Compound	Symmetry	lab value	Theory	Remark	Highest-frequency Γ mode without LO–TO splitting [cm^-1]
rhombohedral calcium monouranate	-	highest zone-centre phonon = 695 cm⁻¹ (powder, micro-Raman spectroscopy)	r2SCAN	without LO-TO splitting	690
orthorhombic K2TeOF4	Cmcm	-	r2SCAN+rVV10	without LO-TO splitting	862
tetragonal lithium aluminum disulfide	I-42d	-	r2SCAN	without LO-TO splitting	441
NbO2F	P3m1	-	r2SCAN	without LO-TO splitting	881
ZnB2Se4	I-4	-	r2SCAN	without LO-TO splitting	597
KClF	I4/mmm	-	HSE06	without LO-TO splitting	496
triclinic MgBe2F6	P1	-	r2SCAN	without LO-TO splitting	916
tetragonal perovskite sodium metatantalate	-	-	r2SCAN	without LO-TO splitting	921
CrVO4-type gallium(III) phosphate	-	-	r2SCAN	without LO-TO splitting	1172
Rb2Te5	C2/m	-	r2SCAN+rVV10	without LO-TO splitting	168
rhombohedral cadmium phosphorus triselenide	R-3	-	r2SCAN+D4	without LO-TO splitting	462
cubic K2Na(BF4)3	P2_13	-	r2SCAN+rVV10	without LO-TO splitting	1149
rhombohedral Sr2SnI6	R-3m	-	r2SCAN+rVV10	without LO-TO splitting	163
RbKPdTe2	Pmmn	-	r2SCAN+rVV10	without LO-TO splitting	197
tetragonal TlAlSe2	I4/mcm	-	r2SCAN+rVV10	without LO-TO splitting	407
LiF	P63mc	LiF (Fm-3m): highest zone-centre phonon = 305.2 cm⁻¹	r2SCAN	without LO-TO splitting	641